[LDA] FeMnAs (space group P-62m): electronic density of states near the Fermi level (within about 0.2 eV) = 0.761 states/eV per atom, spin polarization around the Fermi energy = -63.02 %, maximum local spin moment = 2.883 μB; vs experimental value: FeMnAs (P4/nmm): ordered moment = 3.6 μB (for Mn, neutron diffraction)
[HISS] Fe4ZnGa (space group C2/m), (110) surface, 3.5 Å film: net spin moment = 2.15 μ_B/atom
[PBEsol+D3] BiMgBaF (space group P4/nmm), (100) surface, 11.6 Å thick film: calculated smallest direct gap = 0.844 eV; vs experimental value: bulk BiMgBaF (LaOAgS-type (1111) tetragonal, P4/nmm): band gap = 0.9 eV (powder, diffuse reflectance)
[PET-MAD-S 1.6 (machine-learned potential)] Pt12W2Mo (space group I4/m): compression modulus = 254 GPa